{"formula": "triclinic C14H14Cl2N2OZn", "sg": "No. 2", "case": "under 3 GPa pressure", "xc": "r²SCAN+D3(BJ)", "volume [Å³/atom]": 9.0, "experiment": "C14H14Cl2N2OZn (P-1) at ambient pressure: volume = 11.29 Å³/atom (293 K, diffraction)"}
{"formula": "orthorhombic ordered Ta0.5Nb0.5MnCr", "sg": "No. 44", "xc": "r²SCAN", "remark": "doubtful", "density [g/cm³]": 9.838, "mean distance to the nearest neighbour [Å]": 2.551, "lattice constant a [Å]": 4.781, "lattice constant b [Å]": 4.991, "lattice constant c [Å]": 6.901, "mean distance from the Mn site to its 6 nearest neighbours [Å]": 2.459}
{"formula": "orthorhombic TiNi2", "sg": "No. 71", "case": "at the lattice parameters of VNi2", "xc": "BEEF-vdW", "density of states within about 0.2 eV of the Fermi level [states/eV per atom]": 0.789, "mean Fermi velocity [10⁵ m/s]": 3.414}
{"formula": "tetragonal TaCoNiGa", "sg": "No. 129", "xc": "PBEsol", "volume [Å³/atom]": 12.8}
{"formula": "rhombohedral NiGaGe2O6", "sg": "No. 146", "xc": "PBEsol", "density of states within about 0.2 eV of the Fermi level [states/eV per atom]": 0.382, "spin polarisation near the Fermi level [%]": -79.68, "largest spin moment on one atom [μB]": 1.325}
{"formula": "UPb", "sg": "Pm-3m", "xc": "HSE06", "density of states within about 0.2 eV of the Fermi level [states/eV per atom]": 0.575, "spin polarisation near the Fermi level [%]": 15.94, "largest spin moment on one atom [μB]": 2.985}
{"formula": "rhombohedral CoCl3", "sg": "No. 148", "xc": "rev-vdW-DF2", "volume [Å³/atom]": 19.8}
{"formula": "cubic LiMg2La", "sg": "No. 225", "xc": "PBEsol", "volume [Å³/atom]": 25.6}
{"formula": "rhombohedral La2FeTe", "sg": "No. 166", "xc": "PBEsol", "elastic constant C33 [GPa]": 66.34, "elastic constant C44 [GPa]": -1.41, "largest spin moment on one atom [μB]": 1.447}
{"formula": "Y3PtAg2", "sg": "P4/mmm", "xc": "r²SCAN", "density of states within about 0.2 eV of the Fermi level [states/eV per atom]": 0.702, "shear modulus (Hill average) [GPa]": 33.64, "Young's modulus (Hill average) [GPa]": 88.98, "elastic constant C11 [GPa]": 135.2, "elastic constant C12 [GPa]": 59.02, "elastic constant C13 [GPa]": 61.80}
{"formula": "C18H16Cl2N4O2Se2", "sg": "P-1", "xc": "LDA", "hole mass (harmonic mean over directions) [m_e]": 4.629}
{"formula": "Hf4AuC2As", "sg": "P-6m2", "xc": "PBEsol", "energy of formation [eV/atom]": -0.89}
{"formula": "tetragonal Na2MnSnSe4", "sg": "No. 82", "case": "uniaxial strain ∥ [001]: +1.2%", "xc": "PBEsol", "net moment [μB/atom]": 0.00}
{"formula": "rhombohedral LaPt4NiGa2", "sg": "No. 166", "xc": "PET-OMat-S (machine-learned potential)", "bulk modulus [GPa]": 131}
{"formula": "Pb5Sn2Te7", "sg": "Immm", "case": "Immm order with 29% unlike pairs", "xc": "HSE06", "calculated smallest direct gap [eV]": 0.843}
{"formula": "MgHCl", "sg": "P63/mmc", "case": "+0.75% biaxial strain in the (11-20) plane", "xc": "LDA", "mean electron mass [m_e]": 0.38}
{"formula": "BaSrZr2O6", "sg": "R3m", "xc": "r²SCAN", "lowest optical phonon at the zone centre (negative if imaginary) [cm⁻¹]": -136.6}
{"formula": "monoclinic Pd3CoPtNi5", "sg": "No. 6", "case": "at the lattice parameters of Fe3CoPtNi5", "xc": "PBEsol", "density of states within about 0.2 eV of the Fermi level [states/eV per atom]": 1.277, "spin polarisation near the Fermi level [%]": -62.29, "largest spin moment on one atom [μB]": 1.873}
{"formula": "MnFe6Ge6", "sg": "P6/mmm", "case": "+2% uniaxial strain along [11-20]", "xc": "r²SCAN", "volume [Å³/atom]": 13.7}
{"formula": "BaEu2Cu6Al3", "sg": "C2/m", "case": "+3.6% biaxial strain in the (010) plane", "xc": "HSE06", "calculated band gap [eV]": 0.00}
{"formula": "hexagonal CN", "sg": "No. 186", "xc": "LDA", "density of states within about 0.2 eV of the Fermi level [states/eV per atom]": 0.419, "mean Fermi velocity [10⁵ m/s]": 5.402}
{"formula": "MgHg2Zn3Te6", "sg": "Pmm2", "case": "at 1 GPa", "xc": "DSH+SOC", "calculated smallest direct gap [eV]": 1.471}
{"formula": "hexagonal ZrW2AlC2", "sg": "No. 194", "xc": "PET-OMat-S (machine-learned potential)", "energy of formation [eV/atom]": -0.36}
{"formula": "trigonal Nb2CN", "sg": "No. 164", "case": "(10-10) plane strained biaxially by +1.5%", "xc": "rSCAN", "density of states within about 0.4 eV of the Fermi level [states/eV per atom]": 0.385}